Computed values

When FePt in C2/m is calculated with r2SCAN, the net magnetization is 1.75 μB/atom. When FePt (P4/mmm) is measured, the saturation moment per atom is 1.7 μB (magnetization).